{"formula": "theta-TaN", "experimental value": "volume 10.78 Å³/atom (diffraction)", "xc": "SCAN", "V/N [Å^3/atom]": 10.7}
{"formula": "rocksalt PbTe", "sg": "Fm-3m, No. 225", "experimental value": "volume 33.73 Å³/atom (diffraction)", "xc": "GGA-PBE", "V/N [Å^3/atom]": 35.3}
{"formula": "Li4Br3Cl", "sg": "Pm-3m, No. 221", "xc": "LAK", "V/N [Å^3/atom]": 19.9}
{"formula": "diamond cubic Si", "case": "pressure: 8 GPa", "experimental value": "Si (Fd-3m) at ambient pressure: volume 20.02 Å³/atom (298 K, diffraction)", "xc": "r2SCAN+rVV10", "V/N [Å^3/atom]": 18.7}